Relaxed structures from a DFT study of Bi on Te's site in Sb2Te3 (R-3m)

They can include metastable forms and reference structures, such as a clean host or a free molecule. Learned potentials proposed many of the starting structures, and made any amorphous part.

A periodic cell (BiSb20Te29, charge -1), relaxed in r2SCAN+rVV10:
50
Lattice="10.7161 -3.7122 0 -4.2864 2.4748 -10.3073 0 14.8487 0" pbc="T T T"
Sb 6.428 1.208 -8.378
Sb 4.308 12.388 -8.353
Sb -2.178 16.099 -8.376
Sb 2.137 1.22 -8.316
Sb 4.301 4.947 -8.335
Sb 0.005 4.951 -8.332
Sb -2.152 8.655 -8.327
Sb 2.136 8.673 -8.34
Sb 6.432 8.661 -8.334
Sb 0.013 12.37 -8.318
Te 4.272 0.021 -6.636
Te -2.163 3.725 -6.64
Te 2.132 3.727 -6.626
Te 6.412 3.762 -6.622
Te -0.027 7.433 -6.625
Te 4.263 7.444 -6.633
Te 2.105 11.127 -6.615
Te -2.165 11.162 -6.627
Te 6.415 11.162 -6.633
Te 0.012 14.842 -6.62
Te 6.414 -1.231 -3.696
Te 0.017 2.447 -3.685
Te 8.6 2.444 -3.694
Te 4.327 2.485 -3.703
Te 2.172 6.159 -3.687
Te 6.463 6.18 -3.691
Te 0.025 9.843 -3.703
Te 4.304 9.882 -3.689
Te 8.595 9.886 -3.68
Te 2.16 13.587 -3.679
Sb 2.118 1.204 -1.954
Sb 6.413 1.239 -2.006
Sb -0.003 4.935 -1.985
Sb 4.294 4.934 -1.983
Sb 8.584 4.951 -2.003
Sb 2.129 8.663 -1.994
Sb 6.426 8.664 -1.981
Sb 4.289 12.387 -1.987
Sb 8.598 -2.487 -1.949
Sb -0.002 12.411 -1.935
Bi 10.711 -3.711 -0.006
Te 4.29 0 -0.011
Te 8.569 0 -0.011
Te 2.149 3.709 -0.005
Te 6.435 3.709 -0.004
Te 0.003 7.423 -0.004
Te 4.288 7.427 -0.003
Te 8.572 7.423 -0.006
Te 2.147 11.135 -0.003
Te 6.427 11.139 -0.001

A periodic cell (BiSb20Te29, charge -1), relaxed in r2SCAN+rVV10:
50
Lattice="10.7161 -3.7122 0 -4.2864 2.4748 -10.3073 0 14.8487 0" pbc="T T T"
Te 6.439 -1.241 -10.269
Te -2.147 6.186 -10.304
Te 2.137 6.166 -10.295
Te 6.43 6.195 -10.278
Te 0.009 9.895 -10.286
Te 4.29 9.894 -10.275
Te -2.133 13.609 -10.253
Te 2.159 13.618 -10.292
Sb 0.025 4.914 -8.368
Sb 4.301 4.927 -8.364
Sb 2.172 8.587 -8.358
Sb -2.173 16.112 -8.374
Sb 2.111 1.234 -8.337
Sb 6.413 1.229 -8.345
Sb -2.123 8.654 -8.295
Sb 6.483 8.69 -8.314
Sb 0.036 12.392 -8.331
Sb 4.268 12.379 -8.295
Te 4.288 7.401 -6.651
Te 4.261 0.037 -6.605
Te -2.163 3.735 -6.625
Te 2.126 3.714 -6.645
Te 6.402 3.714 -6.627
Te -0.015 7.405 -6.64
Te -2.143 11.143 -6.617
Te 2.136 11.128 -6.632
Te 6.414 11.199 -6.558
Te -0.013 14.873 -6.627
Bi 6.437 -1.289 -4.016
Te 0.033 2.469 -3.685
Te 4.28 2.464 -3.695
Te 8.599 2.468 -3.672
Te 4.312 9.869 -3.66
Te 8.61 9.853 -3.679
Te 2.147 13.587 -3.681
Te 2.165 6.195 -3.618
Te 6.454 6.189 -3.632
Te 0.022 9.896 -3.621
Sb 8.498 -2.438 -2.143
Sb 6.426 1.144 -2.147
Sb 4.343 12.416 -2.105
Sb 2.114 1.241 -1.956
Sb -0.022 4.955 -1.927
Sb 4.292 4.953 -1.948
Sb 8.571 4.957 -1.933
Sb 2.163 8.679 -1.922
Sb 6.433 8.678 -1.917
Sb 0.014 12.385 -1.931
Te 4.294 -0.014 -0.004
Te 8.56 -0.021 -0.018

A periodic cell (BiSb38Te56, charge -1), relaxed in r2SCAN+rVV10:
95
Lattice="-4.2864 9.8991 -10.3073 -15.0026 3.7122 0 -4.2864 12.3739 10.3073" pbc="T T T"
Te -4.299 9.897 -10.296
Sb -17.131 12.377 -8.32
Sb -12.904 12.366 -8.315
Sb -8.604 12.376 -8.347
Te -15.006 11.134 -6.652
Te -10.727 11.134 -6.661
Te -8.577 14.841 -6.671
Te -17.139 14.858 -6.666
Te -12.846 14.862 -6.669
Te -4.294 7.412 -6.647
Te -6.438 11.13 -6.648
Bi -4.279 9.907 -4.014
Te -6.442 6.177 -3.662
Te -17.146 9.886 -3.674
Te -8.594 9.899 -3.672
Te -14.987 13.618 -3.681
Te -6.454 13.628 -3.68
Te -17.139 17.345 -3.677
Te -10.724 6.186 -3.635
Te -12.854 9.896 -3.639
Te -10.726 13.606 -3.641
Te -12.864 17.323 -3.642
Te -8.568 17.325 -3.64
Sb -6.333 8.727 -2.172
Sb -17.198 12.418 -2.162
Sb -19.291 16.026 -2.164
Sb -12.858 4.965 -1.956
Sb -14.989 8.681 -1.955
Sb -12.86 12.373 -1.958
Sb -8.563 12.38 -1.954
Sb -15.013 16.086 -1.952
Sb -10.716 16.098 -1.971
Sb -6.412 16.102 -1.953
Sb -17.151 19.813 -1.956
Sb -12.85 19.805 -1.966
Sb -8.563 19.806 -1.952
Sb -8.564 4.967 -1.949
Sb -4.279 4.964 -1.941
Sb -10.696 8.663 -1.95
Te -10.729 3.715 0.006
Te -6.431 3.705 -0.004
Te -2.151 3.71 -0.009
Te -12.866 7.424 0.007
Te -8.584 7.415 0.024
Te -4.294 7.431 -0.02
Te -15.003 11.132 0.011
Te -10.72 11.138 -0.007
Te -6.433 11.125 -0.025
Te -17.163 14.843 -0.028
Te -12.867 14.846 -0.009
Te -8.577 14.844 -0.009
Te -19.29 18.568 0.012
Te -15.008 18.557 -0.008
Te -10.722 18.559 0.001
Te -21.44 22.276 0.001
Te -17.15 22.282 0.001
Te -12.864 22.268 0.001
Sb -10.651 6.246 1.918
Sb -6.427 6.191 1.931
Sb -17.179 9.9 1.928
Sb -12.925 9.918 1.935
Sb -8.584 9.893 1.943
Sb -4.314 9.879 1.935
Sb -15.049 13.607 1.918
Sb -6.445 13.564 1.92
Sb -17.172 17.282 1.919
Sb -19.307 20.958 1.917
Sb -14.989 6.181 1.985
Sb -10.742 13.589 1.979
Sb -12.885 17.309 1.962
Sb -8.579 17.29 1.966
Sb -15.033 21.02 1.972
Sb -10.725 21.025 1.971
Te -15.016 8.669 3.643
Te -10.706 8.67 3.629
Te -6.426 8.659 3.631
Te -17.159 12.371 3.623
Te -12.877 12.384 3.641
Te -8.573 12.369 3.638
Te -19.298 16.069 3.623
Te -15.019 16.074 3.63
Te -10.725 16.074 3.643
Te -6.435 16.06 3.63
Te -17.16 19.777 3.632
Te -12.879 19.784 3.647
Te -15.009 11.149 6.663
Te -10.724 11.131 6.661
Te -6.428 11.139 6.662
Te -17.152 14.855 6.666
Te -12.862 14.857 6.67
Te -8.574 14.853 6.663
Te -19.296 18.572 6.666
Sb -10.703 13.612 8.34
Sb -14.991 13.635 8.355
Sb -6.423 13.619 8.352

A periodic cell (BiSb38Te56, charge -1), relaxed in r2SCAN+rVV10:
95
Lattice="-4.2864 9.8991 -10.3073 -15.0026 3.7122 0 -4.2864 12.3739 10.3073" pbc="T T T"
Te -4.3 9.897 -10.297
Sb -17.124 12.386 -8.298
Sb -12.893 12.372 -8.3
Sb -8.6 12.383 -8.337
Te -4.299 7.411 -6.614
Te -15.007 11.14 -6.619
Te -10.733 11.139 -6.623
Te -6.455 11.135 -6.618
Te -8.577 14.85 -6.639
Te -17.146 14.861 -6.614
Te -12.844 14.865 -6.635
Bi -4.281 9.902 -4.018
Te -10.727 6.183 -3.677
Te -6.44 6.168 -3.708
Te -17.141 9.88 -3.712
Te -12.851 9.893 -3.679
Te -8.591 9.899 -3.71
Te -14.986 13.618 -3.721
Te -10.724 13.607 -3.678
Te -6.444 13.623 -3.713
Te -17.134 17.337 -3.717
Te -12.862 17.321 -3.683
Te -8.566 17.323 -3.678
Sb -6.364 8.699 -2.174
Sb -17.203 12.411 -2.179
Sb -19.295 16.021 -2.172
Sb -12.867 4.955 -1.973
Sb -8.573 4.962 -1.974
Sb -4.283 4.953 -1.956
Sb -14.999 8.673 -1.974
Sb -10.708 8.66 -1.97
Sb -12.868 12.37 -1.979
Sb -8.569 12.373 -1.967
Sb -15.021 16.078 -1.97
Sb -10.725 16.09 -1.989
Sb -6.423 16.096 -1.97
Sb -17.159 19.803 -1.981
Sb -12.858 19.795 -1.984
Sb -8.571 19.801 -1.969
Te -10.728 3.714 0.006
Te -6.432 3.711 -0.01
Te -2.151 3.71 -0.011
Te -12.868 7.421 0.006
Te -8.579 7.422 0.023
Te -4.287 7.433 -0.022
Te -14.996 11.129 0.017
Te -10.716 11.139 -0.008
Te -6.425 11.128 -0.026
Te -17.161 14.843 -0.021
Te -12.867 14.847 -0.011
Te -8.576 14.843 -0.008
Te -19.291 18.572 0.018
Te -15.008 18.557 -0.008
Te -10.723 18.556 0
Te -21.441 22.278 0.002
Te -17.15 22.279 -0.001
Te -12.867 22.269 -0.002
Sb -6.414 6.2 1.946
Sb -10.643 6.256 1.942
Sb -17.171 9.91 1.939
Sb -12.917 9.928 1.95
Sb -15.043 13.614 1.935
Sb -6.434 13.567 1.932
Sb -17.162 17.287 1.938
Sb -19.298 20.962 1.933
Sb -14.983 6.187 2.01
Sb -8.576 9.905 1.963
Sb -4.306 9.888 1.952
Sb -10.735 13.596 1.995
Sb -12.879 17.315 1.981
Sb -8.568 17.294 1.98
Sb -15.027 21.026 1.989
Sb -10.721 21.031 1.983
Te -15.016 8.673 3.68
Te -10.702 8.678 3.67
Te -6.423 8.66 3.668
Te -17.162 12.373 3.66
Te -12.88 12.382 3.675
Te -8.578 12.373 3.676
Te -19.3 16.073 3.662
Te -15.021 16.077 3.67
Te -10.726 16.075 3.679
Te -6.437 16.06 3.665
Te -17.16 19.783 3.671
Te -12.881 19.788 3.684
Te -15.006 11.147 6.626
Te -10.721 11.131 6.622
Te -6.427 11.134 6.623
Te -8.574 14.849 6.63
Te -17.148 14.852 6.627
Te -12.863 14.857 6.632
Te -19.291 18.565 6.629
Sb -15.002 13.628 8.34
Sb -10.713 13.606 8.324
Sb -6.432 13.608 8.335

A periodic cell (BiSb20Te29, charge -1), relaxed in HSE06:
50
Lattice="10.7161 -3.7122 0 -4.2864 2.4748 -10.3073 0 14.8487 0" pbc="T T T"
Te -4.264 2.462 -10.262
Te 0.006 2.458 -10.302
Te -2.149 6.185 -10.306
Te 2.136 6.179 -10.283
Te 6.428 6.195 -10.279
Te 0.008 9.896 -10.29
Te 4.291 9.894 -10.277
Te 2.159 13.613 -10.287
Te -2.145 13.602 -10.245
Sb 6.411 1.227 -8.358
Sb 0.023 4.912 -8.375
Sb 4.305 4.925 -8.373
Sb 2.183 8.583 -8.363
Sb -2.173 16.115 -8.387
Sb 2.108 1.232 -8.342
Sb -2.12 8.65 -8.299
Sb 6.484 8.683 -8.322
Sb 0.042 12.394 -8.339
Sb 4.266 12.372 -8.3
Te 4.264 0.033 -6.65
Te -2.166 3.732 -6.664
Te 2.123 3.717 -6.677
Te 6.408 3.711 -6.661
Te -0.011 7.409 -6.667
Te 4.28 7.39 -6.674
Te 2.139 11.137 -6.657
Te -0.005 14.865 -6.659
Te -2.14 11.137 -6.647
Te 6.42 11.185 -6.599
Bi 6.438 -1.283 -3.981
Te 0.027 2.472 -3.652
Te 4.282 2.468 -3.659
Te 2.148 13.591 -3.65
Te 8.592 2.471 -3.639
Te 2.167 6.2 -3.594
Te 6.447 6.186 -3.602
Te 0.019 9.898 -3.596
Te 4.308 9.871 -3.627
Te 8.611 9.862 -3.644
Sb 8.497 -2.437 -2.138
Sb 6.424 1.147 -2.144
Sb 4.346 12.419 -2.107
Sb 2.113 1.245 -1.947
Sb -0.024 4.96 -1.919
Sb 4.288 4.954 -1.94
Sb 8.568 4.962 -1.924
Sb 2.159 8.682 -1.916
Sb 6.435 8.678 -1.911
Sb 0.014 12.387 -1.925
Te 8.562 -0.016 -0.019

A periodic cell (BiSb20Te29, net moment 1 μB), relaxed in HSE06:
50
Lattice="10.7161 -3.7122 0 -4.2864 2.4748 -10.3073 0 14.8487 0" pbc="T T T"
Te 0.007 2.458 -10.299
Te -2.143 6.186 -10.305
Te 2.139 6.183 -10.284
Te 6.425 6.197 -10.278
Te 0.009 9.902 -10.29
Te 4.29 9.892 -10.284
Te 2.149 13.613 -10.291
Te -4.26 17.307 -10.272
Te -2.151 13.604 -10.249
Sb 6.406 1.228 -8.354
Sb 0.012 4.911 -8.362
Sb 4.298 4.918 -8.362
Sb -2.177 16.112 -8.377
Sb 2.096 1.227 -8.326
Sb -2.13 8.643 -8.286
Sb 2.172 8.584 -8.349
Sb 6.472 8.673 -8.305
Sb 0.032 12.392 -8.33
Sb 4.249 12.366 -8.301
Te -2.166 3.733 -6.653
Te 2.126 3.704 -6.667
Te 6.412 3.703 -6.653
Te -0.011 7.406 -6.654
Te 4.275 7.39 -6.66
Te 4.273 0.021 -6.633
Te -2.145 11.141 -6.632
Te 2.131 11.146 -6.637
Te 6.405 11.205 -6.587
Te -0.006 14.864 -6.634
Bi 6.45 -1.275 -3.977
Te 0.037 2.462 -3.667
Te 4.295 2.472 -3.667
Te 8.61 9.866 -3.659
Te 2.152 13.588 -3.672
Te 8.594 2.473 -3.649
Te 2.161 6.2 -3.606
Te 6.444 6.195 -3.615
Te 0.017 9.898 -3.614
Te 4.301 9.875 -3.64
Sb 8.529 -2.453 -2.155
Sb 6.431 1.175 -2.15
Sb 4.353 12.413 -2.128
Sb 2.131 1.241 -1.956
Sb -0.02 4.961 -1.921
Sb 4.292 4.972 -1.949
Sb 8.573 4.969 -1.934
Sb 2.163 8.682 -1.93
Sb 6.438 8.679 -1.918
Sb 0.03 12.375 -1.943
Te 8.567 -0.015 -0.015

A periodic cell (BiSb20Te29, charge -1), relaxed in DD-RSH-CAM:
50
Lattice="10.7161 -3.7122 0 -4.2864 2.4748 -10.3073 0 14.8487 0" pbc="T T T"
Te -4.269 2.465 -10.264
Te 0.007 2.46 -10.305
Te -2.148 6.186 -10.305
Te 2.137 6.174 -10.286
Te 6.43 6.194 -10.28
Te 0.008 9.894 -10.288
Te 4.292 9.893 -10.278
Te 2.159 13.615 -10.288
Te -2.141 13.604 -10.248
Sb 6.411 1.229 -8.351
Sb 0.023 4.915 -8.367
Sb 4.305 4.926 -8.365
Sb 2.18 8.587 -8.356
Sb -2.172 16.114 -8.378
Sb 2.109 1.234 -8.335
Sb -2.123 8.651 -8.292
Sb 6.482 8.683 -8.315
Sb 0.039 12.393 -8.331
Sb 4.266 12.373 -8.294
Te 4.26 0.037 -6.617
Te -2.165 3.733 -6.633
Te 2.124 3.719 -6.646
Te 6.404 3.711 -6.627
Te -0.011 7.41 -6.635
Te 4.282 7.393 -6.645
Te -2.141 11.139 -6.615
Te 2.136 11.133 -6.626
Te 6.419 11.187 -6.569
Te -0.011 14.868 -6.627
Bi 6.439 -1.281 -4.009
Te 0.031 2.472 -3.683
Te 4.282 2.469 -3.693
Te 8.596 2.471 -3.671
Te 4.31 9.867 -3.659
Te 8.612 9.859 -3.678
Te 2.147 13.589 -3.682
Te 2.168 6.199 -3.624
Te 6.449 6.187 -3.633
Te 0.021 9.897 -3.627
Sb 8.502 -2.442 -2.142
Sb 6.423 1.154 -2.145
Sb 4.341 12.415 -2.108
Sb 2.115 1.244 -1.956
Sb -0.022 4.959 -1.928
Sb 4.288 4.953 -1.948
Sb 8.57 4.96 -1.931
Sb 2.159 8.68 -1.924
Sb 6.436 8.677 -1.919
Sb 0.014 12.385 -1.932
Te 8.56 -0.016 -0.019

A periodic cell (BiSb20Te29, net moment 1 μB), relaxed in DD-RSH-CAM:
50
Lattice="10.7161 -3.7122 0 -4.2864 2.4748 -10.3073 0 14.8487 0" pbc="T T T"
Te 0.008 2.459 -10.301
Te -2.142 6.187 -10.304
Te 2.139 6.18 -10.287
Te 6.427 6.196 -10.278
Te 0.008 9.9 -10.289
Te 4.29 9.89 -10.284
Te 2.149 13.615 -10.291
Te -4.265 17.309 -10.273
Te -2.147 13.605 -10.25
Sb 0.012 4.913 -8.355
Sb 4.298 4.919 -8.355
Sb -2.176 16.112 -8.37
Sb 2.097 1.229 -8.319
Sb 6.406 1.229 -8.347
Sb -2.133 8.645 -8.279
Sb 2.17 8.588 -8.342
Sb 6.47 8.674 -8.299
Sb 0.029 12.392 -8.322
Sb 4.25 12.368 -8.295
Te 4.268 0.024 -6.603
Te -2.165 3.735 -6.624
Te 2.126 3.707 -6.635
Te 6.407 3.703 -6.619
Te -0.013 7.406 -6.623
Te 4.277 7.391 -6.63
Te -2.147 11.142 -6.6
Te 2.129 11.142 -6.608
Te 6.406 11.203 -6.559
Te -0.012 14.867 -6.605
Bi 6.449 -1.274 -4.005
Te 0.04 2.464 -3.697
Te 4.294 2.474 -3.698
Te 8.597 2.474 -3.68
Te 4.304 9.871 -3.672
Te 8.611 9.862 -3.692
Te 2.152 13.587 -3.703
Te 2.164 6.199 -3.637
Te 6.447 6.195 -3.646
Te 0.02 9.896 -3.645
Sb 8.531 -2.456 -2.157
Sb 6.431 1.178 -2.15
Sb 4.348 12.409 -2.128
Sb 2.132 1.24 -1.964
Sb 4.293 4.97 -1.956
Sb 0.029 12.374 -1.951
Sb -0.017 4.961 -1.93
Sb 8.575 4.967 -1.942
Sb 2.164 8.681 -1.937
Sb 6.439 8.678 -1.926
Te 8.566 -0.015 -0.016
